AuAgSn3 (C2) by PBEsol -> smallest first-neighbour distance of silver 2.785 Å, maximum distance from Ag to its first-shell neighbors 3.145 Å
zirconium(IV) telluride (ZrTe2), 2D slab by PBE -> lowest ω_opt(Γ) (< 0 if imaginary) 94.99 1/cm
TaMo (Cmmm) by CHGNet 0.3.0 (machine-learned potential) -> volume per atom 17 Å³/atom
PbNi3SnS2 (R-3m), -1.2% biaxial strain in the (0001) plane by rSCAN -> average DOS within approximately ±0.2 eV of the Fermi level 0.507 states/eV per atom
In2Ga3AlN6 (P3m1) by PET-OMAD-S (machine-learned potential) -> bulk elastic modulus 160 GPa
MgLi2P (Pnma) by PBEsol -> volume per atom 17 Å³/atom
TaVO5 (I4mm) by PBEsol -> volume per atom 17 Å³/atom; vs lab value: TaVO5 (Pnma): volume = 16.19 Å³/atom (diffraction)
CrCoHgZn (P4mm), at 8 GPa by PBE -> net magnetization 1.1 Bohr magnetons per atom
TiAl2 (P-3m1) by SevenNet-0 (machine-learned potential) -> ΔH_f -0.3 eV atom⁻¹
rutile tin(IV) oxide (P42/mnm) by MACE-MPA-0 (machine-learned potential) -> ΔH_f -1.8 eV atom⁻¹; vs lab value: formation enthalpy = -577.6 kJ/mol (298 K)
Ta3NbRu4 (I4/mmm) by PBE -> volume per atom 16 Å³/atom
AgCu5Sn2 (Pm), +2.4% uniaxial strain along [001], other dimensions held by PBE -> average DOS within approximately ±0.2 eV of the Fermi level 0.278 states/eV per atom, E_strained − E_unstrained 3.818 meV per atom, uniaxial tensile stress (negative in compression) 3.141 GPa
ordered Mg0.5Zn0.5O (R-3m) by PBE (remark: doubtful: it includes the strain energy of another functional's geometry) -> ΔH_f -2.0 eV atom⁻¹
divanadium pentoxide (V2O5) (I4/mmm), at 10 GPa by MS2 -> average DOS within approximately ±0.2 eV of the Fermi level 0.228 states/eV per atom
K2TaNbO6 (P4/mmm), +2% biaxial strain in the (001) plane by GW (G₀W₀@PBE) -> theoretical band gap E_g 2.5 eV; vs lab value: unstrained KTa0.5Nb0.5O3 (alloy): band gap = 3.6 eV
aluminum orthoarsenate (AlAsO4) (I-4) by HSE03 -> theoretical smallest direct gap 6.008 eV